Calculated properties

## Ni3Sc12N12H2 in P21/m
DFT-r2SCAN results
crystallographic density D$_{x}$: 4.73 g/cm^3
energy relative to competing phases: 25 meV per atom
cohesive energy: 6.07 eV per atom
electronic DOS g(E$_{F}$): 0.12 per eV per atom

## Ru$_{2}$CaO$_{6}$ in P$\bar{3}$1m, no. 162
DFT-HSE06 results
computed VBM–CBM gap: 2.36 eV

## AlGaSe$_{3}$ in Cc, no. 9
r2SCAN+rVV10 results
volume: 24.6 Å^3/atom

## La$_{2}$Ge in I4/mmm, no. 139
DFT-r2SCAN results
volume: 30.5 Å^3/atom

## In$_{7}$As$_{5}$S$_{3}$ in P3m1, no. 156
r2SCAN+rVV10 results
E$_{form}$: -0.42 eV per atom

## CaTiAu2Sn2 in I-42d
DFT-r2SCAN results
computed VBM–CBM gap: 0.53 eV

## La$_{2}$GeTe in R$\bar{3}$m, no. 166
r2SCAN+rVV10 results
modulus of rigidity: 34 GPa
Young's modulus of elasticity: 85 GPa

## PdCaSi$_{3}$ in I4mm, no. 107
DFT-PBEsol results
E$_{form}$: -0.60 eV per atom

## Hf$_{2}$Sc$_{2}$C$_{3}$Cl$_{2}$ in P$\bar{3}$m1, no. 164
DFT-r2SCAN results
modulus of rigidity: 36 GPa
Young's modulus of elasticity: 90 GPa

## SnPb$_{2}$In$_{8}$ in I4/mmm, no. 139
DFT-r2SCAN results
crystallographic density D$_{x}$: 8.01 g/cm^3
cohesive energy: 2.53 eV per atom
electronic DOS g(E$_{F}$): 0.46 per eV per atom

## mitrofanovite Pt$_{3}$Te$_{4}$
Eliashberg theory (on r2SCAN's linear response, with PBEsol's spin-orbit correction) results
r2SCAN electronic specific heat coefficient γ, including any spin-orbit correction: 7.08 mJ/(mol K²)
r2SCAN superconducting critical temperature from the anisotropic Eliashberg equations with any spin–orbit coupling (SOC) correction applied: 0.0 K
EPC constant λ: 0.31
superconducting T$_{c}$ within the isotropic approximation to Eliashberg theory: 0.0 K
product λ⟨ω²⟩ of EPC constant and mean square phonon frequency in r2SCAN, with any SOC correction: 51 meV²
Allen-Dynes logarithmic average frequency ω$_{ln}$ (r2SCAN, any SOC correction included): 10.0 meV

## Mn$_{2}$MgCaO$_{4}$ in Pc, no. 7
DFT-r2SCAN results
magnetic moment: 0.00 Bohr magnetons per atom

## Pt$_{2}$PmB$_{2}$C in P4/mmm, no. 123
DFT-r2SCAN results
volume: 13.2 Å^3/atom

## Ti$_{6}$Bi$_{7}$YO$_{24}$ in P1, no. 1
DFT-HSE06 results
computed E$_{g}$^dir: 3.94 eV

## C15 Be$_{2}$Cu, spin-orbit: if heavy
anisotropic Eliashberg theory in r2SCAN results
r2SCAN superconducting critical temperature from the anisotropic Eliashberg equations with any spin–orbit coupling (SOC) correction applied: 0.0 K

## InLi$_{3}$P$_{2}$ in Cmce, no. 64
DFT-HSE06 results
computed E$_{g}$^dir: 1.92 eV
computed fundamental gap including spin–orbit effects: 1.90 eV
crystallographic density D$_{x}$: 3.03 g/cm^3
energy relative to competing phases: 9 meV per atom
measured: InLi3P2 (I41/acd): band gap 1.99 eV (powder, UV-Vis reflectance)